Calculated properties

PBE+U run on TlGe3VO9 [P-6c2, No. 188] finished: cell volume per atom = 15.3 Å^3/atom
PBEsol run on SrTaP2Cl [Ima2] finished: heat of formation = -0.96 eV per atom
GLLB-SC run on WTeMo2O12 [I4mm, No. 107], biaxially strained by +3% in the (001) plane finished: theoretical bandgap energy = 1.69 eV
PBE+D3(BJ) run on ordered W0.5Mo0.5S2 [P-6m2, No. 187] finished: cell volume per atom = 17.3 Å^3/atom
revPBE run on TaSi2CGe2 [P3m1, No. 156] finished: near-Fermi-level density of states (DOS, window half-width ≈ 0.2 eV) = 0.480 states/eV per atom
PBE run on ZrTiVN3 [P3m1] finished: cell volume per atom = 10.2 Å^3/atom
PBEsol run on AuAgSn3 [C2], +3% uniaxial strain along [100] finished: theoretical bandgap energy = 0.00 eV
r2SCAN run on ordered In0.5Al0.5P0.5Sb0.5 [R3m, No. 160], at 3 GPa finished: bulk elastic modulus = 73 GPa
SevenNet-0 (machine-learned potential) run on ordered Hf0.5Zr0.5O2 [Pmmn, No. 59], under uniaxial strain of +0.5% in the [100] direction finished: cell volume per atom = 11.5 Å^3/atom
PBEsol run on SrYCoO4 [Cmmm], Amm2 order with 67% unlike pairs finished: D_calc = 6.088 g/cc, average nearest-neighbor distance = 2.016 Å, unit-cell parameter a = 5.270 Å, lattice parameter b = 11.79 Å, c = 5.258 Å
MACE-MPA-0 (machine-learned potential) run on ScInGa2O6 [R3] finished: G_Hill = 70.42 GPa, Young's modulus E in the Hill approximation = 184.2 GPa, elastic stiffness c11 = 291.8 GPa, elastic stiffness c12 = 142.6 GPa, elastic stiffness c13 = 92.37 GPa, elastic stiffness c33 = 224.0 GPa
PBE run on AlTaO4 [P-1], P-1 order with 53% unlike pairs finished: heat of formation = -2.90 eV per atom
PBE run on AlGa2P2As [I-4m2, No. 119] finished: heat of formation = -0.48 eV per atom
AM05 run on Re2AlB2 (rhenium aluminum boride) [Cmmm, No. 65] (remark: doubtful: it includes the strain energy of another functional's geometry) finished: heat of formation = -0.26 eV per atom
PBE run on CsRbZrF6 (cesium rubidium zirconium fluoride) [P-3m1, No. 164], under uniaxial strain of +1.5% in the [1-100] direction finished: theoretical bandgap energy = 6.93 eV
rev-vdW-DF2 run on MoTe2 (molybdenum telluride), ultrathin sheet finished: frequency of the lowest Γ-point optical mode (negative values denote imaginary frequencies) = 115.0 cm^-1
MACE-MPA-0 (machine-learned potential) run on Mn2Co3Ni3 intermetallic [P-4m2, No. 115], uniaxial ε_[001] = +2%, ε_⊥ = 0 finished: strain energy = 3.845 meV/atom, longitudinal stress in uniaxial tension (+) or compression (−) = 5.329 GPa
PBEsol run on LaBN2 [P-1], -1.5% biaxial strain in the (010) plane finished: cell volume per atom = 12.2 Å^3/atom [experimental value: unstrained LaBN2 (P-1): volume 12.64 Å³/atom (diffraction)]
HSE06@PBE run on Ba3HfSn2O9 (barium hafnium tin oxide) [P4/mmm, No. 123] finished: theoretical bandgap energy = 3.27 eV
PBEsol run on Ag [R-3m, No. 166] finished: frequency of the lowest Γ-point optical mode (negative values denote imaginary frequencies) = 59.97 cm^-1
PET-OMat-S (machine-learned potential) run on MnPdNiGe [F-43m] (remark: without LO-TO splitting) finished: highest-frequency Γ mode without LO–TO splitting = 211 cm^-1
PBE run on TiCd intermetallic [P4/nmm, No. 129] finished: near-Fermi-level density of states (DOS, window half-width ≈ 0.2 eV) = 0.617 states/eV per atom, average v_F = 3.560 10⁵ m/s, free-carrier plasma energy averaged over all directions = 4.163 eV, unscreened plasma energy in the basal plane = 4.361 eV, Drude plasma frequency for light polarized along c = 3.736 eV, directionally averaged resistivity–mean free path product = 15.07 10⁻¹⁶ Ω m²
PBE0@PBE run on ordered AlTe0.25Se0.375S0.375 [Cm, No. 8], biaxially strained by -1.5% in the (100) plane finished: theoretical smallest valence-to-conduction band gap at the same k-point = 2.366 eV
PBE+D3(BJ) run on Ga3Al2B3N8 [Pmm2, No. 25] finished: unit-cell parameter a = 2.857 Å, lattice parameter b = 6.643 Å, c = 10.38 Å, D_calc = 3.436 g/cc, average nearest-neighbor distance = 1.625 Å